Simulation summary

Q: What does DFT-PBE give for ordered Sc$_{0.25}$Ga$_{0.25}$Al$_{0.5}$N (Pm) (+0.8% (001) biaxial strain)?
A: The atomic volume is 12.0 Å³ per atom.

Q: What does r²SCANh give for ScCuS$_{2}$ (P3m1) (under 1.5 GPa pressure)?
A: The calculated E$_{g}$ is 1.75 eV.
In the lab, ScCuS2 (P3m1) at ambient pressure shows a band gap of 1.8 eV (optical absorption).

Q: What does optB88-vdW give for Re4S4SeTe3 (Pm) (remark: doubtful: it includes the strain energy of another functional's geometry)?
A: The ΔH$_{f}$ is -0.19 eV/atom.

Q: What does AM05 give for RbZrBr$_{3}$ (P6$_{3}$/mmc) (remark: doubtful: it includes the strain energy of another functional's geometry)?
A: The ΔH$_{f}$ is -1.41 eV/atom.

Task: estimate the DFT-PBEsol result for GaBP$_{2}$ (P$\bar{4}$m2).
Answer: minimum optical phonon frequency ω$_{min}$ at the Γ point (imaginary modes negative) 162.0 cm^-1

Task: estimate the PET-OMat-S (machine-learned potential) result for ordered Ga$_{0.5}$Al$_{0.5}$Sb (P$\bar{4}$m2) (uniaxially strained by +2% along [110]).
Answer: E(ε) − E(0) 2.201 meV atom⁻¹ and σ$_{uniaxial}$ (tensile > 0) 1.126 GPa

Task: estimate the PBEsol+D3(BJ) result for K4SnS4 (P-43m).
Answer: atomic volume 27.8 Å³ per atom

Q: What does MACE-MPA-0+D3(BJ) (machine-learned potential) give for ordered Cd$_{0.8}$Hg$_{0.2}$Te (Cm)?
A: The minimum optical phonon frequency ω$_{min}$ at the Γ point (imaginary modes negative) is 23.04 cm^-1.

Task: estimate the DFT-r2SCAN result for K$_{2}$Mn$_{2}$O$_{3}$ (P2$_{1}$/c).
Answer: magnetic moment per atom 0.00 μB per atom

Q: What does DFT-r2SCAN give for SrSc$_{2}$TiO$_{6}$ (R32)?
A: The atomic volume is 12.6 Å³ per atom.

Task: estimate the r²SCAN+rVV10 result for PtS$_{2}$ (P$\bar{3}$m1) (+2% biaxial strain in (0001), no Poisson relaxation) (remark: doubtful: it relaxed to a cell whose proportions differ from the given one's by over 8%).
Answer: minimum optical phonon frequency ω$_{min}$ at the Γ point (imaginary modes negative) 292.8 cm^-1

Task: estimate the SevenNet-0 (machine-learned potential) result for Na$_{3}$GaF$_{6}$ (Fm$\bar{3}$m).
Answer: ΔH$_{f}$ -2.68 eV/atom

Q: What does LDA+U give for a sheet of NiClI (-1.2% biaxial strain in its plane) (remark: doubtful)?
A: The valence band maximum below the vacuum level is 5.14 eV.

Task: estimate the r²SCAN+SOC result for zinc-blende ZrC (F-43m).
Answer: calculated minimum direct band gap 0.680 eV

Q: What does DFT (LDA) give for Sn2AsBr (Amm2) (external pressure of 1 GPa)?
A: The atomic volume is 24.9 Å³ per atom.

Task: estimate the DFT-PBEsol result for AuCo$_{4}$In$_{3}$ (P$\bar{6}$m2) (under 2.5 GPa pressure).
Answer: density of electronic states g(E) within roughly 0.2 eV on either side of the Fermi level 1.021 states/eV per atom, spin polarization near E$_{F}$ -63.60 % and maximum spin magnetic moment on a single atom 1.871 μ_B

Task: estimate the DFT-r2SCAN result for AuAg$_{2}$Sb (P$\bar{6}$m2).
Answer: atomic volume 20.0 Å³ per atom

Task: estimate the DFT-PBE result for ordered In$_{0.5}$Ga$_{0.5}$As$_{0.5}$Sb$_{0.5}$ (Pmm2) (+2.4% (001) biaxial strain) (remark: without LO-TO splitting).
Answer: maximum zone-center phonon frequency (no LO-TO splitting) 204 cm^-1

Task: estimate the DFT-r2SCAN result for ordered Si$_{0.5}$Ge$_{0.5}$O$_{2}$ (I4$_{1}$md).
Answer: conduction-band effective mass 0.36 m_e

Task: estimate the MACE-MPA-0 (machine-learned potential) result for RuCo3Si4 (R3) (+1% biaxial strain in the (0001) plane).
Answer: E(ε) − E(0) 2.804 meV atom⁻¹ and mean in-plane stress (negative in compression) 3.878 GPa

Q: What does MS2 give for a free-standing 2D crystal of ordered Sn$_{0.5}$Ge$_{0.5}$SSe (uniaxial strain ε$_{xx}$ = +1%, x ∥ shortest lattice vector)?
A: The electron affinity (EA) is 5.58 eV.

Task: estimate the DFT-PBEsol result for a sheet of ZrTe2.
Answer: E$_{vac}$ − E$_{F}$ 4.96 eV

Task: estimate the RPBE result for Ti$_{3}$VO$_{8}$ (P$\bar{4}$m2) (under 7.5 GPa pressure).
Answer: magnetic moment per atom 0.08 μB per atom

Q: What does DFT-PBEsol give for wurtzite ZnO (P6$_{3}$mc) (under 2 GPa pressure) (remark: doubtful)?
A: The ε$_{s}$ is 10.3.
In experiments on ZnO (hexagonal, P63mc) at ambient pressure, the static permittivity is 8.2.

Task: estimate the DFT-PBEsol result for Mg$_{3}$Al$_{2}$O$_{6}$ (R3m) (-0.8% (0001) biaxial strain).
Answer: out-of-plane strain ε$_{⊥}$ for the (0001) orientation 0.522 %

Task: estimate the r²SCAN+rVV10 result for Sr$_{2}$BiTaO$_{6}$ (Pmm2).
Answer: conduction-band effective mass 2.61 m_e

Task: estimate the DFT-PBEsol result for Ni$_{2}$NCl (P3m1).
Answer: density of electronic states g(E) within roughly 0.2 eV on either side of the Fermi level 0.779 states/eV per atom and average electron speed at the Fermi level 2.480 10⁵ m/s

Q: What does DFT-PBEsol give for BiRbK2I6 (Fm-3m, No. 225) (remark: without LO-TO splitting)?
A: The maximum zone-center phonon frequency (no LO-TO splitting) is 128 cm^-1.

Q: What does DFT-PBE give for SrAu$_{5}$ (P6/mmm) (uniaxially strained by -0.75% along [0001])?
A: The density of electronic states g(E) within roughly 0.2 eV on either side of the Fermi level is 0.368 states/eV per atom, the E(ε) − E(0) is 0.540 meV atom⁻¹ and the σ$_{uniaxial}$ (tensile > 0) is -0.727 GPa.

Task: estimate the GW (G0W0 from PBE) result for BeO (F$\bar{4}$3m).
Answer: calculated E$_{g}$ 9.36 eV
Experiment gives BeO (P63mc) a band gap of 10.6 eV.

Q: What does MACE-MPA-0 (machine-learned potential) give for MnFeNi$_{2}$ (Imm2)?
A: The G$_{VRH}$ is 86.48 GPa, the VRH Young's modulus is 219.7 GPa, the Poisson's ratio (Hill) is 0.270, the longitudinal wave speed c$_{L}$ in a polycrystal is 5.807 km s⁻¹, the polycrystalline shear wave velocity is 3.260 km s⁻¹ and the Debye temperature from elastic wave velocities is 476.6 K.

Task: estimate the EAM (force field) result for Fe$_{2}$Ni$_{3}$ (P$\bar{3}$m1).
Answer: B$_{0}$ 168 GPa